Q: What does GGA-PBEsol give for Mg$_2$SnGeO$_6$ (space group R3)?
A: The K$_0$ is 160 GPa.

Q: What does DFT-LDA give for gallium(III) sulfide (space group C2/m) (remark: without LO-TO splitting)?
A: The top zone-centre optical mode is 411 1/cm.
As measured, Ga2S3 (Cc) has a highest zone-centre phonon of 407 cm⁻¹ (powder, Raman scattering).

Q: What does LDA+SOC give for copper iron selenide (space group P$\bar{4}$m2) (remark: not the ground state)?
A: The average DOS within approximately ±0.2 eV of the Fermi level is 0.996 states/eV per atom, the largest atomic spin magnetic moment is 2.618 Bohr magnetons and the largest absolute orbital contribution to an atom's magnetic moment is 0.080 Bohr magnetons.

Q: What does r2SCAN meta-GGA give for CdAlBiSe (space group R3m)?
A: The isotropic shear modulus μ (Hill approximation) is 20.93 GPa, the VRH-averaged elastic modulus E is 54.66 GPa, the C$_{11}$ is 78.83 GPa, the C$_{12}$ is 31.83 GPa, the C$_{13}$ is 27.79 GPa and the C$_{33}$ is 89.34 GPa.

Q: What does r2SCAN meta-GGA give for CaPdSn (space group P4/nmm) (using the CaNiSn cell parameters) (remark: without LO-TO splitting)?
A: The top zone-centre optical mode is 215 1/cm.

Task: estimate the PBEsol+SOC result for SrMnF6 (space group R-3m).
Answer: largest atomic spin magnetic moment 2.676 Bohr magnetons and largest absolute orbital contribution to an atom's magnetic moment 0.021 Bohr magnetons

Task: estimate the HISS result for Sc$_2$GeS (space group P6$_3$/mmc).
Answer: C$_{33}$ 193.2 GPa, C$_{44}$ 54.72 GPa, ν (Hill average) 0.252, longitudinal sound velocity v$_l$ (polycrystalline) 6.188 km/s, polycrystalline shear wave velocity 3.561 km/s and Debye characteristic temperature from elastic data 435.4 K

Q: What does optB88-vdW give for SrCdC$_2$N$_4$ (space group R$\bar{3}$m) (SL with (m, n) = (1, 1)) (remark: doubtful)?
A: The directional harmonic mean hole mass ⟨1/m$_h$*⟩⁻¹ is 0.944 mₑ.

Task: estimate the r2SCAN meta-GGA result for Hf$_4$PbGeAs$_6$ (space group I$\bar{4}$2m).
Answer: calculated E$_{gap}$ 0.0 eV

Q: What does GGA-PBEsol give for InAl$_2$NAs$_2$ (space group P3m1) ((0001) biaxial strain, ε = -0.5%) (remark: without LO-TO splitting)?
A: The top zone-centre optical mode is 672 1/cm.

Q: What does HISS give for SrNi2Zn3 (space group P6/mmm)?
A: The calculated E$_{gap}$ is 0.0 eV.

Task: estimate the r2SCAN meta-GGA result for NH4At (space group P-43m).
Answer: lattice parameter a 4.437 Å, D$_{calc}$ 4.336 g/cm3, average distance from each atom to its closest neighbor 1.328 Å and average distance d$_{avg}$ from At to the 4 nearest atoms 2.811 Å

Q: What does r2SCAN+D3(BJ)-ATM give for BaCu2Al (space group P63/mmc)?
A: The V/N is 23 Å3/atom.

Q: What does GGA-PBEsol give for NaBaAgSnTeS$_3$ (space group P1) (remark: doubtful: the cell and its end members may not have kept one structure)?
A: The energy relative to the composition-weighted average of NaBaAgSnS$_4$ and NaBaAgSnTe$_4$ in their I$\bar{4}$ forms is 16.16 meV/atom.

Task: estimate the HSE06 hybrid DFT result for fcc copper (under uniaxial strain of +2% in the [110] direction, other dimensions fixed).
Answer: calculated E$_{gap}$ 0.0 eV
Experiment gives unstrained Cu (Fm-3m) a band gap of 0 eV (a metal, no gap).

Q: What does GGA-PBEsol give for Ti6Rh2MnCo3 (space group I4mm)?
A: The magnetic moment is 0.1 Bohr magnetons per atom.

Q: What does DD-r2SCANH give for Ga2BN2P (space group Imm2)?
A: The calculated E$_{gap}$ is 2.4 eV.

Q: What does MN15 give for Sc2InAlN4 (space group Pm)?
A: The calculated minimum direct band gap is 4.667 eV.

Q: What does GGA-PBEsol give for rocksalt tantalum carbide (space group Fm$\bar{3}$m) (under uniaxial strain of +3% in the [111] direction)?
A: The V/N is 11 Å3/atom.
Experiment gives unstrained TaC (Fm-3m) a volume of 11.04 Å³/atom (diffraction).

Task: estimate the PET-OMAD-S (machine-learned potential) result for Zr$_2$Ti$_2$SiGe (space group Imma).
Answer: isotropic shear modulus μ (Hill approximation) 56.32 GPa, VRH-averaged elastic modulus E 146.2 GPa, Γ-point frequency of the computational cell's topmost phonon branch 336.7 1/cm, energy relative to the composition-weighted average of ZrTiSi and ZrTiGe in their P4/nmm forms 0.089 meV/atom, ν (Hill average) 0.298 and longitudinal sound velocity v$_l$ (polycrystalline) 5.706 km/s

Q: What does TM give for CrFe$_2$Ir$_9$ (space group P$\bar{3}$m1)?
A: The V/N is 14 Å3/atom.

Task: estimate the SCAN result for metacinnabar (mercury sulfide) (under uniaxial strain of +0.5% in the [001] direction).
Answer: V/N 26 Å3/atom
Experiment gives unstrained HgS (F-43m) a volume of 25.05 Å³/atom (diffraction).

Q: What does r2SCAN meta-GGA give for Na2LiAu3C6 (space group R32)?
A: The D$_{calc}$ is 5.123 g/cm3, the average distance from each atom to its closest neighbor is 1.735 Å and the lattice parameter a is 7.193 Å.

Task: estimate the GGA-PBEsol result for SnGe (space group P3m1).
Answer: frequency of the lowest Γ-point optical mode (negative values denote imaginary frequencies) 34.03 1/cm